Crystal, Symmetry, Case, Functional, Remark, Result, experiment
tetragonal Al3Fe2Pt, "P4/mmm, #123", -, r2SCAN, -, density of states within about 0.4 eV of the Fermi level 0.727 states/eV per atom; spin polarisation near the Fermi level -12.72 %; largest spin moment on one atom 0.091 μB, -
tetragonal MnRh2Ti3, "P4/mmm, #123", -, LDA, -, density of states within about 0.4 eV of the Fermi level 0.812 states/eV per atom, -
cubic Mg2OSc6, "Fm-3m, #225", "Ca at the Mg position, sublattice concentration 1/8", HSE06, -, density of states within about 0.4 eV of the Fermi level 0.759 states/eV per atom, -
tetragonal Cu2Se4Si, "I-42m, #121", "S at the Se position, sublattice concentration 1/20", HSE06, -, density of states within about 0.4 eV of the Fermi level 0.591 states/eV per atom, -
cubic Ni7Rh, "Fm-3m, #225", -, r2SCAN, -, density of states within about 0.4 eV of the Fermi level 1.158 states/eV per atom; spin polarisation near the Fermi level -67.00 %; largest spin moment on one atom 0.886 μB, -
ZrTaV2Ge2, P4mm, "Hf substituting for Zr, 1 in 4", rev-vdW-DF2, -, density of states within about 0.4 eV of the Fermi level 0.493 states/eV per atom, -
C54 titanium disilicide, "Fddd, #70", "Pd at the Si position, sublattice concentration 1/24", r2SCAN, -, density of states within about 0.4 eV of the Fermi level 0.425 states/eV per atom, -
trigonal HfPt3Se5Te3, "P3m1, #156", "S at the Te position (site 2 of 3), sublattice concentration 1/9", HISS, -, density of states within about 0.4 eV of the Fermi level 0.145 states/eV per atom, -
tetragonal CuGa2Ir2MnTi2, "P-4m2, #115", "neutral Ir antisite on the Cu site, 32-atom simulation cell", HSEsol, -, density of states within about 0.4 eV of the Fermi level 0.233 states/eV per atom, -
CsCl-type uranium arsenide, -, -, r2SCAN, -, density of states within about 0.4 eV of the Fermi level 1.060 states/eV per atom; spin polarisation near the Fermi level 92.76 %; largest spin moment on one atom 2.593 μB, UAs (Fm-3m): ordered moment 2.25 μB (for U)
tetragonal PScSr, "P4/nmm, #129", -, r2SCAN, -, density of states within about 0.4 eV of the Fermi level 0.768 states/eV per atom, -
tetragonal MoPdTa2, "P4/mmm, #123", "Fe at the Mo position, sublattice concentration 1/8", r2SCAN+rVV10, -, density of states within about 0.4 eV of the Fermi level 0.784 states/eV per atom; spin polarisation near the Fermi level 1.05 %; net spin moment of the cell 1.857 μB; largest spin moment on one atom 2.253 μB, -
TaNb3Fe8, R3m, "Mn substituting for Fe (site 2 of 4), 1 in 32", r2SCAN, -, density of states within about 0.4 eV of the Fermi level 0.964 states/eV per atom; spin polarisation near the Fermi level 29.80 %; net spin moment of the cell 68.47 μB; largest spin moment on one atom 2.486 μB, -
tetragonal Ba3O6Ti2, "I4/mmm, #139", -, optPBE-vdW, -, density of states within about 0.4 eV of the Fermi level 0.455 states/eV per atom, -
Ta3Mo2, I4/mmm, "Pb substituting for Mo, 1 in 10", r2SCAN, -, density of states within about 0.4 eV of the Fermi level 0.685 states/eV per atom, -
trigonal C2NZr6, "P-31m, #162", "Nb at the Zr position, sublattice concentration 1/18", HSE12s, "doubtful: the cells may differ in a second way, such as a distortion that only some of them made, so their differences needn't come from the stated change", density of states within about 0.4 eV of the Fermi level 0.592 states/eV per atom, -
trigonal C2P2Ti3V, "P3m1, #156", "neutral C monovacancy (next to 6 Ti), 32-atom simulation cell", r2SCAN+D3(BJ), -, density of states within about 0.4 eV of the Fermi level 0.438 states/eV per atom, -
orthorhombic Al5CuZr2, "Pbam, #55", "Ta at the Zr position, sublattice concentration 1/8", LDA, -, density of states within about 0.4 eV of the Fermi level 0.279 states/eV per atom, -
trigonal Al8Cu2MoW, "P312, #149", "Ga at the Al position (next to 6 Al, 3 Cu and 3 W), sublattice concentration 1/24", HSE06, -, density of states within about 0.4 eV of the Fermi level 0.430 states/eV per atom, -
HfSe3, P21/m, "Co substituting for Se (site 1 of 3), 1 in 24", rVV10, "doubtful: the moment doesn't fit the electron count, so bands are partly filled on this k-mesh", density of states within about 0.4 eV of the Fermi level 0.173 states/eV per atom; spin polarisation near the Fermi level -12.80 %; net spin moment of the cell 1.964 μB; largest spin moment on one atom 1.671 μB, -
tetragonal Ni2VZn, "P4/mmm, #123", "neutral O at an interstitial site, 32-atom simulation cell", PBEsol, -, density of states within about 0.4 eV of the Fermi level 0.748 states/eV per atom, -
monoclinic CaO6Sr2Ta, "C2/m, #12", -, r2SCAN, -, density of states within about 0.4 eV of the Fermi level 0.957 states/eV per atom, -
Zr3Au2In, P4/mmm, "Ti substituting for Zr (next to 4 Au, 4 In and 4 Zr), 1 in 12", PBEsol, -, density of states within about 0.4 eV of the Fermi level 0.912 states/eV per atom, -
hexagonal Br3Cl3V2, "P-62m, #189", "Mg at the vanadium position, sublattice concentration 1/6", rev-vdW-DF2, -, density of states within about 0.4 eV of the Fermi level 0.580 states/eV per atom; spin polarisation near the Fermi level 92.03 %; net spin moment of the cell 9 μB; largest spin moment on one atom 1.806 μB, -